According to HSE06, R-Nb2O5 (-1% uniaxial strain along [010]) has a calculated minimum direct band gap of 4.408 eV. Experiment gives unstrained Nb2O5 (orthorhombic T-phase, Pbam) a band gap of 3.42 eV (powder, UV-vis spectroscopy). According to r²SCAN+D3(BJ), In5BiS2Se2Te5 (#8) (remark: doubtful) has a me* of 0.39 m0. At the r²SCAN+rVV10 level, ZrGa2Ge (#139) shows a formation enthalpy of -0.45 eV per atom. According to PBEsol, CrTiAs2 (#164) has a D(E) averaged from about 0.4 eV below to about 0.4 eV above EF of 0.613 states/eV per atom, a largest normal-mode wavenumber at the simulation cell's Brillouin-zone center of 307.4 cm-1 and a maximum atom-resolved spin moment of 2.375 μ_B. According to LDA, GaMg2Ge (#160) has a D(E) averaged from about 0.2 eV below to about 0.2 eV above EF of 0.384 states/eV per atom and a mean Fermi speed of 8.225 10⁵ m/s. According to mBEEF, FeCoSi2 (P4/mmm) has a formation enthalpy of -0.40 eV per atom. At the AFQMC level, ordered In0.5Al0.5P0.5As0.5 (#115) shows an atomization energy per atom of 3.668 eV per atom. At the r²SCAN level, Pb5Se4Te (C2/m) (+0.75% uniaxial strain along [001]) shows an atomic volume of 30.6 Å³ per atom. According to WC, ordered CsNa0.5Li0.5ZnSe2 (#21) has a formation enthalpy of -1.00 eV per atom. At the HSE06 level, Sc4S (#166) (at 0.5 GPa) shows a D(E) averaged from about 0.2 eV below to about 0.2 eV above EF of 0.957 states/eV per atom. According to r²SCAN, ordered Ga0.75Al0.25P0.5As0.5 (#160) (+3% biaxial strain in the (11-20) plane, other dimensions held) (remark: doubtful) has a static dielectric constant κ of 12.6. At the PET-MAD-S 1.6 (machine-learned potential) level, FrTl2TaO4 (I-42m) shows a Hill shear modulus of 3.57 GPa, a Hill-averaged Young's modulus of 10.37 GPa, a C11 of 65.51 GPa, a C12 of 35.86 GPa, a C13 of 27.29 GPa and a C33 of 39.76 GPa.